Experimentally, Mo1 S2 Se2 W1 (alloy, P63/mmc) has an optical gap of 1.74 eV (nanostructure, UV-Vis absorbance). When Mo1 S2 Se2 W1 in #8 is calculated with rVV10, the computed band-gap energy is 0.85 eV.
When HfRu2Ge in P4/mmm is calculated with LDA, the V/N is 14.4 Å³ per atom.
We ran PBEsol on Ca1 O8 W2 Zn1 in #82 and found that its formation energy is -2.25 eV atom⁻¹.
When Mg1 Se1 Te1 Zn1 in #9 is calculated with PBEsol, the static dielectric constant is 9.3.
We ran DSH on SnTiF6 in Fm-3m (on the lattice of SnHfF6) and found that its computed lowest direct band-gap energy E_dir is 7.481 eV.
When wurtz-kesterite Cu2ZnSiS4 is calculated with r2SCAN, the shortest bond length from Si to its first coordination sphere is 2.144 Å and the longest Si–neighbour distance in the first coordination sphere is 2.151 Å.
When C3 Si3 Sn2 in #6 is calculated with PBEsol, the θ_D^el is 455.0 K.
When Cl8 Pb1 Sn3 in #8 is calculated with PBEsol, the effective mass of electrons is 0.64 m_0.